* Pb4TiO6 (space group Cc): DFT-r2SCAN theoretical band gap 2.78 eV
* Mn2AlCr3S8 (space group R-3m): DFT-HSE06 theoretical band gap 2.32 eV
* CdZnTeSe (space group R3m): G0W0 with spin-orbit coupling theoretical band gap 1.62 eV
* Ba5In4Sb6 (space group Pmmn): DFT-HSE06 theoretical band gap 0.74 eV
* Li3CuF6 (space group R-3): DFT-r2SCAN theoretical band gap 2.08 eV
* Cd2P2O7 (space group P-1): r2SCAN+rVV10 theoretical band gap 3.59 eV
* HgBeTe2 (space group I-42d): r2SCAN+rVV10 theoretical band gap 1.45 eV
* zinc-blende ZnSe (space group F-43m): DFT-HSE06 theoretical band gap 2.48 eV; vs experiment: band gap 2.7 eV (bulk)
* brownmillerite-type Ca2Al2O5: DFT-r2SCAN theoretical band gap 4.34 eV
* Cd4ZnTe5 (space group R3m): DD-RSH-CAM with spin-orbit coupling theoretical band gap 1.69 eV; vs experiment: Cd4ZnTe5 (alloy, F-43m): band gap 1.57 eV (300 K, optical transmission cut-on)
* rhombohedral NdAlO3: DFT-HSE06 (remark: 4f levels left out) theoretical band gap 5.73 eV
* TlLaI (space group R-3m): HSE06+D3 theoretical band gap 0.46 eV
* Li3Ti4O8 (space group R-3m): DFT-r2SCAN theoretical band gap 0.00 eV
* CsErO2 (space group P6_3/mmc): an optimally tuned hybrid (remark: 4f levels left out) theoretical band gap 4.96 eV
* Cd2AsI (space group I-42d): DFT-HSE06 theoretical band gap 1.52 eV
* AgReO4 (space group I41/a): DFT-HSE06 theoretical band gap 3.61 eV